r2SCAN+U run on CsV2P5O16 (space group Pc) finished: electron occupation of the 2p subshell per oxygen atom = 4.9, normalized first moment of the occupied O 2p projected density of states about the VBM = -4.70 eV
r2SCAN+U run on MnHPO3 (space group P21/c) finished: mean atomic volume = 12 Å^3/atom [experiment: volume 11.80 Å³/atom (diffraction)]
r2SCAN+rVV10 shifted to the HSE06 gap run on Rb3As2Br6Cl3 (space group P-3m1) finished: long-wavelength index of refraction = 2.17, ε∞ = 4.69, refractive index at 589 nm = 2.36, Δn(λ → ∞) = 0.024, birefringence at 589 nm = 0.018, optical absorption edge at 1 μm⁻¹ (direct transitions only) = 2.67 eV
r2SCAN+rVV10 run on NaY(IO3)4 (space group Cc) finished: mean Bader effective charge QB of Na = 0.90 e, mean Bader effective charge QB of Y = 2.35 e, mean Bader effective charge QB of I = 2.72 e, mean Bader effective charge QB of O = -1.18 e
r²SCAN run on La3Ni4Sn2 (space group C2/m) finished: Fermi-level DOS including spin-orbit effects = 0.58 per eV per atom
r²SCAN run on Zr6Bi2P (space group P-62m) finished: mean Bader atomic volume of zirconium = 18.5 Å3, mean Bader atomic volume of bismuth = 32.7 Å3, mean Bader atomic volume of phosphorus = 22.2 Å3
r²SCAN run on YAg(CO3)2 (space group C2/c) finished: single-crystal elastic constant C11 = 152 GPa, single-crystal elastic constant C12 = 85.0 GPa, single-crystal elastic constant C13 = 44.7 GPa, single-crystal elastic constant C22 = 70.2 GPa, single-crystal elastic constant C23 = 33.4 GPa, single-crystal elastic constant C33 = 175 GPa
r2SCAN+rVV10 run on ReF7 (space group P-1) finished: energy separation between the two highest valence bands = 0.01 eV